| Formula | Space group | Case | Functional | Remark | Highest optical phonon frequency at Γ [cm⁻¹] | lab value |
|---|---|---|---|---|---|---|
| ScSi$_{2}$NbO$_{8}$ | I$\bar{4}$m2 | - | MACE-MPA-0+D3(BJ) (machine-learned potential) | without LO-TO splitting | 996 | - |
| Al6P2NAs3 | P31m | - | MACE-MPA-0 (machine-learned potential) | without LO-TO splitting | 531 | - |
| CsO$_{3}$Cl | R3m | +0.75% (11$\bar{2}$0) biaxial strain | PBE | without LO-TO splitting | 877 | - |
| ordered Ge$_{0.75}$Si$_{0.25}$ | P$\bar{6}$m2 | +3% [0001] uniaxial strain, lateral dimensions fixed | r2SCAN | without LO-TO splitting | 391 | - |
| B1 scandium nitride | - | - | LDA | without LO-TO splitting | 318 | ScN (Fm-3m): highest zone-centre phonon = 340.7 cm⁻¹ (film, spectroscopic ellipsometry) |
| copper indium diselenide | P$\bar{4}$m2 | external pressure of 1.5 GPa | vdW-DF2 | without LO-TO splitting | 187 | CuInSe2 (I-42d) at ambient pressure: highest zone-centre phonon = 212 cm⁻¹ (unpolarised far-infrared reflectivity) |
| ordered Hf$_{0.4}$Zr$_{0.6}$O$_{2}$ | C2/m | - | SevenNet-0 (machine-learned potential) | without LO-TO splitting | 627 | - |
| B2 SiRu | - | - | PBE | without LO-TO splitting | 220 | - |
| ordered MoSe$_{0.5}$S$_{1.5}$ | - | freestanding sheet, isotropic in-plane strain of +1.6% | CHGNet 0.3.0 (machine-learned potential) | without LO-TO splitting | 402 | - |
| LiCoOSe | R3m | at 3 GPa | PET-OMat-S (machine-learned potential) | without LO-TO splitting | 420 | - |
| TaW3S2Se6 | Pm | - | GFN1-xTB (tight binding) | without LO-TO splitting | 412 | - |
| 4H-SiC | P63mc | - | EDIP (force field) | without LO-TO splitting | 1093 | SiC (3-layer polytype, F-43m): highest zone-centre phonon = 795 cm⁻¹ (Raman) |
| BaPbSn$_{2}$O$_{6}$ (barium lead tin oxide) | Pmm2 | - | MACE-MPA-0 (machine-learned potential) | without LO-TO splitting | 622 | - |
| ordered In$_{0.5}$Ga$_{0.5}$N | P$\bar{4}$m2 | - | rSCAN | without LO-TO splitting | 633 | - |
| SnO | - | sheet, +4% biaxial strain in its plane | SevenNet-0 (machine-learned potential) | without LO-TO splitting | 397 | - |
| NaCl-type lithium bromide | - | - | PBEsol | without LO-TO splitting | 181 | LiBr (Fm-3m): highest zone-centre phonon = 171 cm⁻¹ (film, 295 K, far-infrared transmission minimum) |
| CsI | Fm-3m | - | LAK | without LO-TO splitting | 70 | CsI (Pm-3m): highest zone-centre phonon = 63.7 cm⁻¹ (give or take 1.7) |
| RbAgF$_{3}$ (rubidium silver fluoride) | Pm$\bar{3}$m | +0.5% uniaxial deformation along [111] | SevenNet-0 (machine-learned potential) | without LO-TO splitting | 328 | unstrained RbAgF3 (tetragonal distorted perovskite, I4/mcm): highest zone-centre phonon = 477 cm⁻¹ (powder, 300 K, Raman) |
| KLa$_{2}$TaO$_{6}$ (potassium lanthanum tantalum oxide) | P2$_{1}$/c | - | MACE-MPA-0 (machine-learned potential) | doubtful; without LO-TO splitting | 725 | - |
| TiZr$_{5}$N$_{6}$ (titanium zirconium nitride) | C2/m | - | PET-MAD-S 1.6 (machine-learned potential) | without LO-TO splitting | 526 | - |
| NiAs-type nickel(II) sulfide | - | +1.2% (0001) biaxial strain | r2SCAN | without LO-TO splitting | 291 | unstrained NiS (R3m): highest zone-centre phonon = 370 cm⁻¹ (Raman) |
| wurtzite copper(I) chloride | - | +1.5% (0001) biaxial strain | PBEsol | without LO-TO splitting | 265 | unstrained CuCl (F-43m): highest zone-centre phonon = 166 cm⁻¹ (4.2 K, inelastic neutron scattering) |
| CuPt-type In$_{0.5}$Ga$_{0.5}$As | - | +3% (0001) biaxial strain | PBEsol | without LO-TO splitting | 241 | - |
| tantalum disulfide | - | freestanding sheet, isotropic in-plane strain of +2% | PBE | without LO-TO splitting | 380 | - |